Simulation summary

Measurements on unstrained WSe2 (2H, P63/mmc) find a smallest direct gap of 1.71 eV (77 K, A exciton transition energy, exciton binding not added). optB88-vdW gives 2H-tungsten(IV) selenide ((0001)-plane biaxial strain: +2.4%) a computed smallest direct gap of 1.198 eV.
MACE-MPA-0 (machine-learned potential) gives PtAg in P-6m2 a heat of formation of -0.04 eV/atom.
DFT (PBEsol) predicts that HfZrH4 in Imma (remark: doubtful: the cells may differ in a second way, such as a distortion that only some of them made, so their differences needn't come from the stated change) has a heat of formation of -0.63 eV/atom.
DFT (PBE) predicts that InB2N3 in Cm has a cell volume per atom of 11.1 Å3/atom.
HSE06@PBE predicts that Al2GaAs3 in P3m1 has a computed smallest direct gap of 1.853 eV.
MACE-MPA-0 (machine-learned potential) predicts that InSc2Y2N5 in P1 (ordered, space group P1, 63% unlike pairs) has a VRH shear modulus G of 117.9 GPa, a polycrystalline Young's modulus (Hill) of 288.2 GPa, a maximum phonon frequency at Γ (simulation cell) of 597.3 cm⁻¹, a relative energy vs. C2/m ordering of -0.157 meV per atom, a Hill-averaged Poisson ratio of 0.222 and a longitudinal acoustic velocity (polycrystalline average) of 7.594 km s⁻¹.
vdW-DF-cx predicts that inverse perovskite PbBa3O in Pm-3m has an incompressibility of 41 GPa.
In the lab, ZrN (Fm-3m) shows a plasma energy of 8.07 eV (film, 295 K, Drude-Lorentz fit to published optical spectra). DFT (PBEsol) gives rock-salt ZrN in Fm-3m (at 2.5 GPa) a density of states within about 0.2 eV of the Fermi energy of 0.325 states/eV per atom, a mean magnitude of the group velocity on the Fermi surface of 10.38 10⁵ m/s, an intraband plasma frequency ω_p (isotropic average) of 8.981 eV and an orientationally averaged ρλ figure of merit of 6.544 10⁻¹⁶ Ω m².